First-principles data

* RhAuAl3 (No. 156): r2SCAN meta-GGA mass per unit volume 7.83 g/cm³, E_compound − E_competing phases 14 meV atom⁻¹, E_coh 4.67 eV/atom, electronic density of states at the Fermi level N(E_F) 0.18 per eV per atom
* hexagonal YGaO3 (P63cm), (21-30) surface: r²SCAN+rVV10 γ_surf 1.21 J/m²
* GdY17Ga6O36 (No. 1): r2SCAN meta-GGA (remark: the magnetic order is undecided) maximum local magnetic moment 6.83 Bohr magnetons, net magnetization 0.10 T, energy by which FM order is favored over the best competing order 0.0 meV per magnetic atom
* WC-type CrC: r2SCAN meta-GGA shear modulus 256 GPa, tensile modulus 622 GPa
* SmRuGe(001) surface (No. 139): r2SCAN meta-GGA WF 2.93 eV
* Au2Al3Ge (R3m): r2SCAN meta-GGA magnetization M 0.00 Bohr magnetons per atom
* TaNbC2(001) surface (No. 129): r2SCAN meta-GGA adsorption energy of intact H2O (r²SCAN) -0.61 eV
* Y2ScTiGe2 (No. 131): r2SCAN meta-GGA B_0 82 GPa
* ScH2Br (No. 29): an optimally tuned hybrid with spin-orbit coupling computed energy band gap 2.94 eV
* Ba2HfSnO6 (No. 225): QSGW minimum direct band gap (QSGW) 7.31 eV
* Ga2TiO5 (No. 63): HSE06 hybrid DFT computed energy band gap 4.68 eV
* Hf7AsO16 (No. 1): r2SCAN meta-GGA B_0 170 GPa
* Sc2TeS2 (No. 71): HSEsol computed energy band gap 1.48 eV
* Pt2Zn (Pmma), (101) surface: DFT (PBEsol) WF 5.24 eV
* Zn2Mo3O8 (No. 166): r2SCAN meta-GGA average volume per atom 11.5 Å³ per atom; vs observed: Zn2Mo3O8 (P63mc): volume = 10.94 Å³/atom (diffraction)
* Hf2ZrO6 (No. 29): r2SCAN meta-GGA optical permittivity ε_opt 4.82, lowest zone-center optical phonon frequency 60 cm-1, maximum zone-center phonon frequency with LO-TO splitting 790 cm-1
* ScHfN2 (No. 129): r2SCAN meta-GGA average volume per atom 11.4 Å³ per atom
* Ba4Sb2Te (No. 62), neutral vacancy on the Te sublattice, Te-rich: r²SCAN+rVV10 formation enthalpy 4.65 eV
* Sr2ZrSnSi2O10 (No. 14): HSE06 hybrid DFT magnetization M 0.00 Bohr magnetons per atom
* Pd3In2P(010) surface (No. 63): r2SCAN meta-GGA (remark: on (010), O next to In, H to P) energy barrier for H2O dissociation from the molecularly adsorbed state (r²SCAN) 0.72 eV, r2SCAN E_act for surface dissociation of H2O (gas-phase initial state) 0.18 eV, r2SCAN dissociative adsorption energy of H2O (adjacent fragments) -0.46 eV, r2SCAN TS energy for H2O dissociation relative to the gas-phase molecule and clean surface 0.18 eV
* AlMo(PO4)3 (No. 148): r2SCAN meta-GGA magnetization M 0.00 Bohr magnetons per atom
* PbI2 (No. 141): HSE06 hybrid DFT N_v*K* for holes (HSE06) 5.8, m_h* in the lightest direction (HSE06) 0.24 mₑ, HSE06-calculated hole mass m_h along the highest-mass direction 2.45 mₑ, smallest HSE06 direct gap between the top two valence bands near the band edge 0.00 eV, assured valence-band Fermi surface complexity factor N_v*K* from HSE06 5.8, assured hole density-of-states effective mass (HSE06) 1.11 mₑ
* ScOs3Be2Al6 (No. 191): r2SCAN meta-GGA mass per unit volume 7.83 g/cm³, E_coh 5.20 eV/atom, electronic density of states at the Fermi level N(E_F) 0.27 per eV per atom
* Ti11Mo5N15 (No. 99), temperature: 1600: PET-MAD, by classical dynamics mean linear thermal expansion coefficient from 300 to 1600 K by molecular dynamics with a universal interatomic potential 9.6 ppm/K